Calculated properties

AM05 run on SnIrTiLi in F-43m finished: atomic volume = 15.2 Å3/atom
BEEF-vdW run on InRu3Mg2 in Cmmm finished: atomic volume = 16.1 Å3/atom
PET-MAD-S 1.6 (machine-learned potential) run on SnPb3S4 in R-3m finished: atomic volume = 26.3 Å3/atom
DFT-PBEsol run on AlNb4GeC2 in P-6m2 finished: atomic volume = 14.2 Å3/atom
DFT-PBEsol run on AgScSr2F8 in I4/mmm finished: atomic volume = 14.2 Å3/atom
hybrid DFT (HSE06) run on Pb3SeTe2 in Immm, +1% biaxial strain in the (001) plane finished: atomic volume = 33.3 Å3/atom
DFT (r2SCAN) run on TiVCo2As2 in P-4m2 finished: atomic volume = 14.2 Å3/atom
mBEEF run on Ba5N2S2 in C2/m finished: atomic volume = 30.2 Å3/atom
PET-OMAD-S (machine-learned potential) run on Al6ScY2 in P6/mmm finished: atomic volume = 19.6 Å3/atom
hybrid DFT (HSE06) run on B4P2NSb in P-4m2 finished: atomic volume = 11.4 Å3/atom
DFT-PBEsol run on AuNb2Hf in P4/mmm finished: atomic volume = 18.2 Å3/atom
PET-MAD-S 1.6 (machine-learned potential) run on ordered In0.5Ga0.5As0.5Sb0.5 in P3m1 finished: atomic volume = 28.8 Å3/atom
rev-vdW-DF2 run on YHf2N3 in P-3m1 finished: atomic volume = 12.3 Å3/atom
DFT-PBEsol run on CdSr2Sb2 in Cmc2_1 finished: atomic volume = 32.6 Å3/atom
hybrid DFT (HSE06) run on Zn4Au4InMgBa2 in C2/m finished: atomic volume = 23.3 Å3/atom
DFT-PBEsol run on Zn2Pt2Ba in I4/mmm finished: atomic volume = 20.3 Å3/atom
DFT (r2SCAN) run on NaCuC2 in P4/mmm finished: atomic volume = 17.0 Å3/atom
SOGGA run on LaNbO4 in I41/a, +3% uniaxial strain along [001] finished: atomic volume = 13.9 Å3/atom [experiment: unstrained LaNbO4 (C2/c): volume 13.85 Å³/atom (diffraction)]
DFT (r2SCAN) run on luzonite-type In0.25Ga0.75P finished: atomic volume = 21.5 Å3/atom
PET-OMAD-S (machine-learned potential) run on PbGe2Si2 in R3m finished: atomic volume = 24.7 Å3/atom
HISS run on Al4NiRhRu2 in Pmm2, -3% uniaxial deformation along [100] finished: atomic volume = 12.5 Å3/atom
rVV10 run on Sn3GeS2Se6 in Pm finished: atomic volume = 25.3 Å3/atom
DFT-PBEsol run on MoAlSiN in P6_3mc finished: atomic volume = 11.9 Å3/atom
PET-OMat-S (machine-learned potential) run on V4Au3 in P6/mmm finished: atomic volume = 16.3 Å3/atom